2H-tungsten diselenide (P63/mmc, No. 194) by mBJ => calculated widest gap near the Fermi level 1.051 eV, calculated gap between filled and empty levels 1.051 eV [experiment: band gap 1.3 eV (2H, time-resolved ARPES)]
monoclinic O8 Ti3 V1 (Cm, No. 8) by PBEsol => net moment 0.08 μB per atom
orthorhombic Mo1 Re1 S2 Te2 (Imm2, No. 44) by PBE => volume 22.4 Å³ per atom
tetragonal ordered CsCl0.2Br0.8(100) surface (I4/m, No. 87), 5.6 Å thick by PBEsol => calculated band gap 4.15 eV
silver (Ag), (0001)-oriented film, roughly 14 angstroms thick by r²SCAN => work function 4.38 eV
InGaSc2Al4O12 (P-1) by r²SCANh => calculated band gap 3.60 eV
cubic Al2 Ni1 Ru1 (Fm-3m, No. 225), platinum incorporated on the nickel sublattice, substitution level 1/8 by SevenNet-0 (machine-learned potential) => substitution energy -0.84 eV
tetragonal Cu1 Th2(101) surface (I4/mcm, No. 140), 6.7 Å thick by r²SCAN => density of states within about 0.2 eV of the Fermi level 1.293 states/eV per atom
monoclinic As2 Bi1 Mg6 Sb1 (C2, No. 5), neutral antimony antisite on the arsenic site (site 1 of 2), 30-atom host supercell, chemical potentials taken from the elemental phases by PBEsol (remark: doubtful: it includes the strain energy of another functional's geometry) => defect formation energy 0.77 eV
rock-salt NaBr (Fm-3m), (110) surface, 12.5 Å film by PET-MAD-S 1.6+D3(BJ) (machine-learned potential) => surface energy 0.43 J/m² [experiment: NaBr (Fm-3m): surface energy 0.178 J/m² ((001) face, extrapolated to 0 K, cleavage or contact angle)]
hexagonal Hf1 N6 Zr5 (P-6m2, No. 187) by LAK => energy of formation -1.79 eV per atom
orthorhombic O2 S1 Zn3(110) surface (Cmc21, No. 36), 10.2 Å thick by r²SCAN => ionization potential 6.60 eV
monoclinic ordered Mg0.5Zn0.5O (C2/m, No. 12), aluminum incorporated on the zinc sublattice (site 1 of 2), substitution level 1/9 by PBE+D3(BJ) (remark: doubtful: it includes the strain energy of another functional's geometry) => substitution energy -1.72 eV
hexagonal Cu3 Sn1(0001) surface (P63/mmc, No. 194), 8.6 Å thick by PBE+D3 (remark: doubtful: it includes the strain energy of another functional's geometry) => surface energy 1.43 J/m²
cubic rubidium auride (RbAu) (Pm-3m, No. 221) by MACE-MPA-0 (machine-learned potential) => energy of formation -0.29 eV per atom
carobbiite (potassium fluoride), (001) facet, 10.8 Å thick by HSE06@PBE => ionization potential 7.78 eV [experiment: KF (Fm-3m): ionisation energy 10.44 eV (photoelectric threshold)]